Benchmark for L12 Fe3Ga (Pm-3m)

Lattice constant a
- calculated, GGA-PBE: 3.656 Å
- calculated, r²SCAN: 3.641 Å
- calculated, GGA-PBEsol: 3.599 Å
- measured: 3.701 Å (diffraction)
- measured: 3.679 Å (diffraction)

Volume
- calculated, r²SCAN: 12.07 Å³/atom
- calculated, SevenNet-l3i5 (machine-learned potential): 12.19 Å³/atom
- calculated, LDA: 11.2 Å³/atom
- calculated, HISS: 12.84 Å³/atom
- calculated, r2SCAN+rVV10: 11.95 Å³/atom
- calculated, GGA-PBEsol: 11.66 Å³/atom
- calculated, GGA-PBE: 12.22 Å³/atom
- calculated, rSCAN: 12 Å³/atom
- calculated, WC: 11.84 Å³/atom
- calculated, optPBE-vdW: 12.27 Å³/atom
- calculated, OFR2: 11.72 Å³/atom
- calculated, SevenNet-0 (machine-learned potential): 12.24 Å³/atom
- calculated, HSE: 12.71 Å³/atom
- calculated, rMS-RPBEl: 12 Å³/atom
- measured: 12.45 Å³/atom (diffraction)
- measured: 12.67 Å³/atom (diffraction)